Simulation summary

## BeSe (P42/mnm), -2% uniaxial strain along [001]
SCAN results
calculated smallest direct gap: 3.954 eV
lab value: unstrained BeSe (zincblende, F-43m): smallest direct gap = 5.5 eV (direct gap at zone centre)

## BeMg3S4 (I-42m)
DFT-r2SCAN results
remark: without LO-TO splitting
highest phonon wavenumber at q = 0 (without LO–TO splitting): 489 cm⁻¹

## Sr2ZnO2Br2 (C2/m)
DFT-r2SCAN results
frequency of the lowest Γ-point optical mode (negative values denote imaginary frequencies): 61.14 cm⁻¹
one-third of the trace of the high-frequency dielectric tensor: 3.500
direction-averaged n(0): 1.871

## SrIn2P2 (R-3m)
DFT-PBEsol results
remark: doubtful: the gap is so narrow that the bands may be inverted
hole effective mass (harmonic mean over directions): 0.070 m0

## Ga2Al3N3P2 (R3m), at 7.5 GPa
DFT-r2SCAN results
frequency of the lowest Γ-point optical mode (negative values denote imaginary frequencies): 66.13 cm⁻¹

## K2TlVSe4 (I-42m)
DFT-r2SCAN results
frequency of the lowest Γ-point optical mode (negative values denote imaginary frequencies): 41.93 cm⁻¹

## NaFeS3 (R-3), -2% biaxial strain in the (0001) plane
DFT-HSE06 results
volume: 18.6 Å^3/atom

## Ba2Tl2O5 (Ima2), biaxially strained by -2.4% in the (001) plane
PET-MAD-S 1.6 (machine-learned potential) results
remark: without LO-TO splitting
highest phonon wavenumber at q = 0 (without LO–TO splitting): 627 cm⁻¹

## La3Bi6SbAs2 (C2/m), +1% biaxial strain in the (010) plane, other dimensions held
DFT-r2SCAN results
D(E) averaged from about 0.4 eV below to about 0.4 eV above E_F: 0.559 states/eV per atom
E_strain: 2.417 meV per atom
mean biaxial stress (tension positive): 1.280 GPa

## HfMoGe (Pnma), biaxially strained by +3% in the (100) plane
SevenNet-l3i5 (machine-learned potential) results
remark: without LO-TO splitting
highest phonon wavenumber at q = 0 (without LO–TO splitting): 258 cm⁻¹

## FrRbK2OBr2 (I4mm)
r2SCAN+D3(BJ)-ATM results
CBM effective mass: 0.37 m0

## B20 NiSi (P213), biaxially strained by -1% in the (001) plane
DFT-HSE06 results
volume: 11.1 Å^3/atom
lab value: unstrained NiSi (Pnma): volume = 12.09 Å³/atom (diffraction)

## CMo2 (P-3m1)
DFT-r2SCAN results
frequency of the lowest Γ-point optical mode (negative values denote imaginary frequencies): 187.2 cm⁻¹

## Be2TeSe (Cmmm)
DFT-PBEsol results
one-third of the trace of the high-frequency dielectric tensor: 6.590
direction-averaged n(0): 2.567

## SnTaF6 (Fm-3m)
PET-OMat-S (machine-learned potential) results
volume: 21.8 Å^3/atom

## ordered Y2Se1.5S1.5 (Pmc21)
DFT-PBEsol results
frequency of the lowest Γ-point optical mode (negative values denote imaginary frequencies): 49.09 cm⁻¹